Computed values

| Formula | Symmetry | Theory | Formation energy from the elements [eV atom⁻¹] | lab value |
|---|---|---|---|---|
| trigonal intermetallic FeRh3Ga2 | P-3m1 | r²SCAN | -0.61 | - |
| cubic PbCsI3 | - | r2SCAN+rVV10 | -1.14 | PbCsI3 (Pnma): formation enthalpy = -538.9 kJ/mol (solution calorimetry in DMSO) |
| CuCo4AlSe8 | F-43m | r²SCAN | -0.45 | - |
| monoclinic intermetallic Ta8VGa2 | C2/m | r²SCAN | -0.09 | - |